Computed values

PET-OMat-S (machine-learned potential) run on anticotunnite dimagnesium silicide, ε_[001] = +1.6%, uniaxial finished: volume = 19.9 Å³ per atom [lab value: unstrained Mg2Si (Fm-3m): volume 21.34 Å³/atom (diffraction)]
HSE12 run on MgCa5Te5S (No. 8), -0.75% biaxial strain parallel to (100) finished: computed band gap = 2.60 eV
MACE-MPA-0+D3(BJ) (machine-learned potential) run on Ce2CaO4 (No. 227) (remark: without LO-TO splitting) finished: highest zone-center phonon frequency = 392 cm⁻¹
sX-LDA run on HfSn2Br8 (No. 12) finished: computed smallest direct gap = 2.750 eV
rev-vdW-DF2 run on Sb3Se3O2 (No. 139) finished: volume = 21.3 Å³ per atom
PET-OMat-S (machine-learned potential) run on Pb3MgSr2 (No. 8) finished: bulk modulus = 28 GPa
PBEsol run on InGa2BSb4 (R3m) finished: lowest optical phonon at the zone centre (negative if imaginary) = 29.62 cm⁻¹
HSE06 run on Al3GaMg2O8 (No. 160), +1.2% biaxial strain parallel to (10-10) finished: computed band gap = 5.23 eV
LDA run on Au2Pb (Fd-3m), -0.5% biaxial strain in the (001) plane finished: computed band gap = 0.00 eV [lab value: unstrained Au2Pb (Fd-3m): band gap 0 eV (a metal, no gap)]
r2SCAN+D3(BJ) run on C4H8N2O4 (No. 12) finished: formation energy = -0.60 eV per atom
SCAN run on ordered Al0.5Ga0.5N (No. 156), ε_[0001] = +1.2%, uniaxial finished: mean electron effective mass = 0.24 electron masses
GW (G0W0@HSE06) run on Sc2Si4O11 (No. 2), ε_[100] = +0.8%, uniaxial finished: computed smallest direct gap = 7.717 eV